Crystal, Space group, Case, Functional, Remark, Result, expt.
ZrNb6Au, "Amm2, orthorhombic", in the TaNb6Au lattice, r²SCAN, -, density of states within about 0.2 eV of the Fermi level 0.823 states/eV per atom, -
ZrPd7Pt, Imm2, -, r²SCAN, -, density of states within about 0.2 eV of the Fermi level 0.862 states/eV per atom, -
BaCdAg2Te2F2, "P4mm, tetragonal", -, r²SCAN, -, density of states within about 0.2 eV of the Fermi level 0.167 states/eV per atom, -
AsTe, Fm-3m, -, LDA, -, density of states within about 0.2 eV of the Fermi level 0.496 states/eV per atom; mean Fermi velocity 15.87 10⁵ m/s, -
Ti5Al4, "I4/mmm, tetragonal", -, PBEsol, -, density of states within about 0.2 eV of the Fermi level 0.624 states/eV per atom, -
A15 V3Pt, Pm-3n, -3% uniaxial strain along [111], HSE06, -, density of states within about 0.2 eV of the Fermi level 0.894 states/eV per atom, -
MgPt4Zn3, I4/mmm, -, SOGGA, -, density of states within about 0.2 eV of the Fermi level 0.225 states/eV per atom, -
Fe2Pt5Ni3, "C2/m, monoclinic", -, BEEF-vdW, -, density of states within about 0.2 eV of the Fermi level 0.942 states/eV per atom; spin polarisation near the Fermi level -45.99 %; largest spin moment on one atom 2.962 μB, -
TaAg3, "Fm-3m, cubic", -, r²SCAN, -, density of states within about 0.2 eV of the Fermi level 0.414 states/eV per atom; mean Fermi velocity 4.647 10⁵ m/s; shear modulus (Hill average) 31.75 GPa; Young's modulus (Hill average) 89.04 GPa; Poisson's ratio (Hill average) 0.402, -
Ni5B2, "Cmmm, orthorhombic", -, rVV10, -, density of states within about 0.2 eV of the Fermi level 0.869 states/eV per atom; spin polarisation near the Fermi level -22.29 %; largest spin moment on one atom 0.501 μB; magnetocrystalline anisotropy (positive for an easy axis) -0.020 meV/atom; magnetocrystalline anisotropy per volume (positive for an easy axis) -0.334 MJ/m³; orbital moment of the most magnetic element 0.016 μB, -
D019 MoIr3, -, "under uniaxial strain of +3% in the [1-100] direction, other dimensions fixed", HSE06, -, "density of states within about 0.2 eV of the Fermi level 0.485 states/eV per atom; energy relative to the unstrained cell 24.84 meV/atom; uniaxial stress, positive in tension 18.23 GPa", -
AgCu8, "C2/m, monoclinic", -, OFR2, doubtful, density of states within about 0.2 eV of the Fermi level 0.314 states/eV per atom, -
Zn2Gd, "Fd-3m, cubic", uniaxial strain ∥ [110]: +2%, PBEsol, -, "density of states within about 0.2 eV of the Fermi level 0.646 states/eV per atom; largest spin moment on one atom 6.821 μB; energy relative to the unstrained cell 2.437 meV/atom; uniaxial stress, positive in tension 2.092 GPa", -
TaZr2S2Se4, "P3m1, trigonal", in the TaMo2S2Se4 lattice, LDA, -, density of states within about 0.2 eV of the Fermi level 0.596 states/eV per atom, -
Hg2Sn2AsSb3, C2, -, r²SCAN, -, density of states within about 0.2 eV of the Fermi level 0.038 states/eV per atom, -
La2Ni2SnSiP2, "P4mm, tetragonal", -, WC, -, density of states within about 0.2 eV of the Fermi level 0.608 states/eV per atom, -
Ti2GaN, P63/mmc, "+2.25% uniaxial strain along [0001], other dimensions held", r²SCAN, -, "density of states within about 0.2 eV of the Fermi level 0.410 states/eV per atom; energy relative to the unstrained cell 6.035 meV/atom; uniaxial stress, positive in tension 6.485 GPa", -
KCaTi2O6, "P4/mmm, tetragonal", -, GAM, -, density of states within about 0.2 eV of the Fermi level 0.484 states/eV per atom, -
ZrRhPdPt, "Pmmm, orthorhombic", -, r²SCAN, -, density of states within about 0.2 eV of the Fermi level 0.735 states/eV per atom; mean Fermi velocity 3.453 10⁵ m/s; shear modulus (Hill average) 103.5 GPa; Young's modulus (Hill average) 268.3 GPa; Poisson's ratio (Hill average) 0.296; longitudinal speed of sound in a polycrystal 5.243 km/s, -
Ta5Ni, "Cmmm, orthorhombic", -, TASK, -, density of states within about 0.2 eV of the Fermi level 0.888 states/eV per atom, -
NbSSe, "P3m1, trigonal", in the MoSSe lattice, rev-vdW-DF2, -, density of states within about 0.2 eV of the Fermi level 0.942 states/eV per atom, -
AuPdNiGa, Pmmm, -, PBEsol+SOC, -, density of states within about 0.2 eV of the Fermi level 0.380 states/eV per atom, -
Co2Ni3, "Immm, orthorhombic", -, BEEF-vdW, -, density of states within about 0.2 eV of the Fermi level 1.085 states/eV per atom; spin polarisation near the Fermi level -73.61 %; largest spin moment on one atom 1.704 μB, -
PdNiInSb, "P4mm, tetragonal", -, HSE06, -, density of states within about 0.2 eV of the Fermi level 0.293 states/eV per atom; mean Fermi velocity 7.707 10⁵ m/s, -
1T-NbS2, -, uniaxial strain ∥ [1-100]: +1.2%, r²SCAN+D3(BJ), -, "density of states within about 0.2 eV of the Fermi level 0.611 states/eV per atom; mean Fermi velocity 4.485 10⁵ m/s; energy relative to the unstrained cell 1.166 meV/atom; uniaxial stress, positive in tension 1.726 GPa", -
Pd5S, "C2/m, monoclinic", -, optB86b-vdW, -, density of states within about 0.2 eV of the Fermi level 0.820 states/eV per atom, -
HfCo6Sn, "P4/mmm, tetragonal", -, r²SCAN, -, density of states within about 0.2 eV of the Fermi level 0.657 states/eV per atom; spin polarisation near the Fermi level -28.03 %; largest spin moment on one atom 1.637 μB, -
UCu2P2, "P-3m1, trigonal", +2.25% (10-10) biaxial strain, PBEsol, doubtful, density of states within about 0.2 eV of the Fermi level 0.874 states/eV per atom; largest spin moment on one atom 1.741 μB; energy relative to the unstrained cell 12.12 meV/atom, unstrained UCu2P2 (P-3m1): ordered moment 2 μB (for U)
InGa2B2Sb5, "R3m, rhombohedral", -, TASK, -, density of states within about 0.2 eV of the Fermi level 0.035 states/eV per atom, -
Ta2W3, R-3m, -1.5% uniaxial strain along [0001], vdW-DF-cx, -, "density of states within about 0.2 eV of the Fermi level 0.505 states/eV per atom; energy relative to the unstrained cell 3.425 meV/atom; uniaxial stress, positive in tension -4.617 GPa", -
HfZr2N, Immm, +0.75% biaxial strain in the (001) plane, TM, -, density of states within about 0.2 eV of the Fermi level 0.528 states/eV per atom; mean Fermi velocity 3.771 10⁵ m/s, -
AgInGa5, "P4/mmm, tetragonal", -, r²SCAN+SOC, -, density of states within about 0.2 eV of the Fermi level 0.371 states/eV per atom, -